Calculated properties

Formula; Symmetry; Theory; Computed band gap [eV]; measured
beta-GaS; P63/mmc; GW (G0W0@PBE); 2.33; band gap = 2.62 eV (beta, hexagonal layered, single crystal, 10 K, optical transmission)